rigid-ion Morse (force field) predicts that Ca2TiSnO6 [Amm2] (remark: doubtful) has an isotropic shear modulus μ (Hill approximation) of 99.29 GPa, a VRH Young's modulus of 248.5 GPa, a Hill-averaged Poisson ratio of 0.251, a polycrystalline longitudinal elastic wave velocity v_l of 8.002 km s⁻¹, an isotropic aggregate V_S of 4.611 km s⁻¹ and a Debye temperature Θ_D from the average sound velocity of 662.4 K.

r2SCAN meta-GGA predicts that Fe2B [I4/mcm] has a DOS within ~0.2 eV of E_F of 0.459 states/eV per atom, a degree of spin polarisation around E_F of -55.02 % and a highest spin magnetic moment among all atomic sites of 2.413 μB. Experiment gives it an ordered moment of 1.9 μB (tetragonal CuAl2-type, for Fe).